r²SCAN gives Au$_3$Ag$_5$ (#119) a volume of 17.3 Å³/atom.
r²SCAN predicts that Yb2GdIn3 (P-3m1) has a volume of 26.8 Å³/atom.
GGA-PBEsol gives Hf$_5$TaRu$_6$ (#71) a volume of 16.3 Å³/atom.
GGA-PBEsol predicts that Nb$_3$S (#223) has a volume of 15.6 Å³/atom.
r²SCAN predicts that Rb2TiBr2Cl4 (I4/mmm) has a volume of 29.4 Å³/atom.
Experiment gives Au3Zn (Cmce) a volume of 16.26 Å³/atom (diffraction). r²SCAN predicts that Au$_3$Zn (#221) has a volume of 16.7 Å³/atom.
HSE06 gives KCaBrI$_2$ (#11) a volume of 43.9 Å³/atom.
PET-OMat-S (machine-learned potential) predicts that Ta$_3$Mo (#11) has a volume of 17.6 Å³/atom.
GGA-PBEsol predicts that Sc$_3$SiSe$_2$ (#71) has a volume of 19.7 Å³/atom.
GGA-PBEsol gives Hf$_4$AuC$_2$P (#187) a volume of 15.4 Å³/atom.
r²SCAN gives Mg$_3$SnSTe$_3$ (#8) a volume of 25.9 Å³/atom.
PET-OMat-S (machine-learned potential) gives SrNiGa$_3$ (#107) a volume of 19.7 Å³/atom.
GGA-PBEsol predicts that Mn$_3$Ge (#166) has a volume of 11.6 Å³/atom.
rVV10 predicts that AtBr$_2$Cl (#36) has a volume of 33.6 Å³/atom.
PET-OMAD-S (machine-learned potential) gives Cu$_3$SbTe$_4$ (#121) a volume of 27.4 Å³/atom.
PET-OMat-S (machine-learned potential) gives Ir$_4$Rh$_4$Ni (#139) a volume of 13.9 Å³/atom.
GGA-PBEsol predicts that NbAlF5 (C2/m) (remark: doubtful: it relaxed to a cell whose proportions differ from the given one's by over 8%) has a volume of 13.0 Å³/atom.
HSE06 predicts that Si$_2$AsNO (#4) has a volume of 15.6 Å³/atom.
r2SCAN+rVV10 gives Ni$_3$Au$_2$CuSn$_6$ (#162) a volume of 18.7 Å³/atom.
rev-vdW-DF2 gives Sn$_3$Te$_2$S$_2$ (#12) a volume of 30.5 Å³/atom.
CHGNet 0.3.0 (machine-learned potential) predicts that Sm$_2$Fe$_2$O$_3$Se$_2$ (#139) has a volume of 17.4 Å³/atom.
CAM-B3LYP predicts that Pb4Sn4Se2Te5S (C2/m) has a volume of 32.4 Å³/atom.
r²SCAN predicts that TaTi$_3$Rh$_4$Cu$_{16}$ (#215) has a volume of 12.6 Å³/atom.
MACE-MPA-0 (machine-learned potential) predicts that ordered Ba$_{0.25}$Sr$_{0.75}$O (#38) has a volume of 25.0 Å³/atom.